Calculated properties

We ran PET-OMat-S (machine-learned potential) on rhombohedral V3MoO6 (No. 146) (+1.2% [0001] uniaxial strain) (remark: doubtful: it relaxed to a cell whose proportions differ from the given one's by over 8%) and found that its volume is 11.2 Å³ per atom. We ran PBEsol on calcite-type magnesium carbonate and found that its volume is 9.3 Å³ per atom. In the lab, MgCO3 (R-3c) shows a volume of 9.31 Å³/atom (297 K, diffraction).